Calculated properties

Compound; Space group; Case; Method; Remark; Result; observed
hexagonal Cu1 Hf1 Sn1; P6_3mc; -; r2SCAN; -; "a 4.446 Å; c 6.433 Å; density 10.88 g cm⁻³; average nearest-neighbor distance 2.681 Å"; a = 4.437, c = 6.387 Å (polycrystal, powder X-ray diffraction)
hexagonal In1 Ni3 Sn2; P6/mmm; -; r2SCAN; -; "a 5.277 Å; c 4.230 Å; density 8.600 g cm⁻³; average nearest-neighbor distance 2.612 Å"; -
stibnite antimony trisulfide; Pnma; uniaxial strain ∥ [001]: -1%; HSE06+D3; -; "a 11.59 Å; lattice parameter b 3.818 Å; c 11.08 Å; density 4.603 g cm⁻³; average nearest-neighbor distance 2.488 Å; minimum distance from Sb to its nearest neighbors 2.448 Å"; "Sb2S3 (Pnma): a = 11.32, b = 3.833, c = 11.233 Å (diffraction, on the paper's own axes); unstrained Sb2S3 (orthorhombic, Pnma): density 4.64 g/cm³"
HfTi4S4Se6; P3m1; -3.6% uniaxial strain along [1-100]; r2SCAN+D3(BJ); -; "a 3.443 Å; c 29.90 Å; density 5.148 g cm⁻³; average nearest-neighbor distance 2.481 Å; minimum distance from Se to its nearest neighbors 2.515 Å; distance from Se to its farthest first-shell neighbor 2.623 Å"; -
trigonal Ca1 Mg2 Sb2; P-3m1; -; PBEsol; -; "a 4.642 Å; c 7.465 Å; density 3.960 g cm⁻³; average nearest-neighbor distance 2.920 Å"; a = 4.649, c = 7.561 Å (polycrystal, powder X-ray diffraction), density 3.95 g/cm³ (Al2CaSi2 type, direct density measurement)
Ba2SrRuO6; I4/m; -1.5% biaxial strain in the (001) plane; r2SCAN; not the ground state; "a 5.887 Å; c 8.787 Å; density 6.099 g cm⁻³; average nearest-neighbor distance 2.124 Å; minimum distance from Ru to its nearest neighbors 1.891 Å; distance from Ru to its farthest first-shell neighbor 1.966 Å"; -
monoclinic Ga1 In1 S1 Te2; Cc; biaxial ε∥ = -0.5%, (001) plane; r2SCAN; -; "a 12.55 Å; lattice parameter b 7.190 Å; c 8.169 Å; density 4.946 g cm⁻³; average nearest-neighbor distance 2.434 Å; minimum distance from Te to its nearest neighbors 2.647 Å"; -
MgZn2S2Se; P3m1; -; PBEsol; -; "a 3.920 Å; c 9.643 Å; density 3.859 g cm⁻³; average nearest-neighbor distance 2.355 Å; minimum distance from Se to its nearest neighbors 2.427 Å; distance from Se to its farthest first-shell neighbor 2.575 Å"; -
monoclinic mercurous nitrite (HgNO2); P2_1/c; under an applied pressure of 1.5 GPa; r2SCAN+D3(BJ); -; "a 4.019 Å; lattice parameter b 10.72 Å; c 6.025 Å; density 6.624 g cm⁻³; average nearest-neighbor distance 1.497 Å; minimum distance from O to its nearest neighbors 1.228 Å"; -
trigonal Si5 Sn1; P3m1; biaxial ε∥ = +3%, (0001) plane; r2SCAN; -; "a 4.095 Å; c 9.670 Å; density 3.064 g cm⁻³; average nearest-neighbor distance 2.404 Å; minimum distance from Si to its nearest neighbors 2.346 Å; distance from Si to its farthest first-shell neighbor 2.604 Å"; -
tetragonal Al2 Ge1 Mg1 N4; I-42m; -; r2SCAN; -; "a 4.498 Å; c 8.720 Å; density 3.895 g cm⁻³; average nearest-neighbor distance 1.900 Å"; -
tetragonal Mo8 Ta1; I4/mmm; under an applied pressure of 4.5 GPa; r2SCAN; -; "a 9.446 Å; c 3.149 Å; density 11.21 g cm⁻³; average nearest-neighbor distance 2.704 Å; minimum distance from Ta to its nearest neighbors 2.751 Å; distance from Ta to its farthest first-shell neighbor 2.751 Å"; -
α-SnS; Pnma; -; r2SCAN; -; "a 11.34 Å; lattice parameter b 3.955 Å; c 4.549 Å; density 4.908 g cm⁻³; average nearest-neighbor distance 2.638 Å; minimum distance from S to its nearest neighbors 2.638 Å"; a = 4.329 Å (orthorhombic, a, setting, XRD, on the paper's own axes), density 5.22 g/cm³ (orthorhombic, 298 K)
rhombohedral Ca1 Se1 Te3 Zn3; R3m; under an applied pressure of 6 GPa; r2SCAN; -; "a 4.219 Å; c 42.35 Å; density 5.325 g cm⁻³; average nearest-neighbor distance 2.537 Å; minimum distance from Te to its nearest neighbors 2.559 Å; distance from Te to its farthest first-shell neighbor 2.586 Å"; -
wurtzite aluminum arsenide; -; uniaxial strain ∥ [0001]: -1.2%; r2SCAN; -; "a 4.013 Å; c 6.508 Å; density 3.728 g cm⁻³; average nearest-neighbor distance 2.450 Å; minimum distance from As to its nearest neighbors 2.450 Å; distance from As to its farthest first-shell neighbor 2.453 Å"; unstrained AlAs (cubic, F-43m): density 3.731 g/cm³ (single crystal)
InGaPSb; R3m; -; r2SCAN; -; "a 4.249 Å; c 41.97 Å; density 5.120 g cm⁻³; average nearest-neighbor distance 2.536 Å"; -
3R-MoS2; R3m; at 4 GPa; rev-vdW-DF2; -; "a 3.141 Å; c 17.54 Å; density 5.320 g cm⁻³; average nearest-neighbor distance 2.397 Å; minimum distance from Mo to its nearest neighbors 2.396 Å; distance from Mo to its farthest first-shell neighbor 2.398 Å"; "MoS2 (3R, R3m) at ambient pressure: density 5.0098 g/cm³ (single crystal); MoS2 (rhombohedral, R3m) at ambient pressure: a = 3.16, c = 18.45 Å"
tetragonal Al1 As4 Ga1 Mg1 Sn1; I-4; under an applied pressure of 3 GPa; HSE06; -; "a 5.769 Å; c 11.59 Å; density 4.646 g cm⁻³; average nearest-neighbor distance 2.474 Å; minimum distance from Sn to its nearest neighbors 2.575 Å; distance from Sn to its farthest first-shell neighbor 2.575 Å"; -
cubic Ag1 Pd2 Zn1; Fm-3m; under an applied pressure of 8 GPa; r2SCAN; -; "a 6.123 Å; density 11.17 g cm⁻³; average nearest-neighbor distance 2.651 Å; minimum distance from Pd to its nearest neighbors 2.651 Å; distance from Pd to its farthest first-shell neighbor 2.651 Å; volume strain εV -4.645 %"; -
monoclinic Cu2 S1 Si1 Te3 Zn1; Cm; -; HSE06; -; "a 8.165 Å; lattice parameter b 8.282 Å; c 7.041 Å; density 5.379 g cm⁻³; average nearest-neighbor distance 2.376 Å; interaxial angle β in the conventional cell 124.5 deg"; -
triclinic Ag1 Ge1 Hg1 Na1 S1 Se3; P1; biaxial ε∥ = -2%, (010) plane; HSE06; -; "a 5.673 Å; lattice parameter b 5.919 Å; c 7.358 Å; density 5.296 g cm⁻³; average nearest-neighbor distance 2.425 Å; minimum distance from S to its nearest neighbors 2.218 Å"; -
zircon-type hafnium silicate; -; -; r2SCAN; -; "a 6.556 Å; c 5.966 Å; density 7.009 g cm⁻³; average nearest-neighbor distance 1.704 Å; avg. distance from Si to its 4 NNs 1.624 Å"; a = 6.57, c = 5.96 Å (hafnon), density 7 g/cm³ (tetragonal, 298 K)
orthorhombic Co1 La1 Y1; Immm; uniaxial strain ∥ [100]: +1.6%; r2SCAN; -; "a 3.677 Å; lattice parameter b 7.228 Å; c 11.86 Å; density 6.046 g cm⁻³; average nearest-neighbor distance 2.687 Å; minimum distance from La to its nearest neighbors 2.627 Å"; -
tetragonal Cr1 Fe1 V4; P4/mmm; biaxial ε∥ = +1%, (001) plane; r2SCAN; -; "a 2.917 Å; c 8.742 Å; density 6.958 g cm⁻³; average nearest-neighbor distance 2.503 Å; minimum distance from Fe to its nearest neighbors 2.501 Å; distance from Fe to its farthest first-shell neighbor 2.501 Å"; -
cubic Cs2 Ir1 K1 O6; Fm-3m; -; HSE06; -; "a 9.054 Å; density 5.308 g cm⁻³; average nearest-neighbor distance 2.200 Å"; -
AlGa2PAs2; I-4m2; -; HSE06; -; "a 3.965 Å; c 16.84 Å; density 4.355 g cm⁻³; average nearest-neighbor distance 2.419 Å; avg. distance from Al to its 4 NNs 2.446 Å"; -
orthorhombic Co1 Mo3; Immm; uniaxial strain ∥ [001]: +1%; r2SCAN; -; "a 3.129 Å; lattice parameter b 4.327 Å; c 8.711 Å; density 9.767 g cm⁻³; average nearest-neighbor distance 2.654 Å; minimum distance from Co to its nearest neighbors 2.670 Å"; -
monoclinic Ag3 F7 Si1; Cm; biaxial ε∥ = +1.5%, (100) plane; PBEsol; -; "a 8.486 Å; lattice parameter b 7.185 Å; c 5.884 Å; density 5.258 g cm⁻³; average nearest-neighbor distance 1.877 Å; minimum distance from F to its nearest neighbors 1.685 Å"; -
orthorhombic Cu2 Ge1 S2 Te1; Imm2; uniaxial strain ∥ [010]: -2%; r2SCAN; -; "a 3.938 Å; lattice parameter b 11.24 Å; c 5.604 Å; density 5.243 g cm⁻³; average nearest-neighbor distance 2.314 Å; minimum distance from Te to its nearest neighbors 2.597 Å"; -
rhombohedral Pb4 S1 Sn1 Te4; R-3m; -; HSE06; -; "a 4.504 Å; c 55.22 Å; density 7.650 g cm⁻³; average nearest-neighbor distance 3.158 Å; minimum distance from S to its nearest neighbors 3.040 Å; distance from S to its farthest first-shell neighbor 3.040 Å"; -
V5Cu; Cmmm; -; r2SCAN; -; "a 4.182 Å; lattice parameter b 9.061 Å; c 4.118 Å; density 6.774 g cm⁻³; average nearest-neighbor distance 2.539 Å"; -
cubic Ba1 Cs1 H6 Ir1; F-43m; -; r2SCAN; -; "a 8.377 Å; density 5.293 g cm⁻³; average nearest-neighbor distance 1.971 Å"; -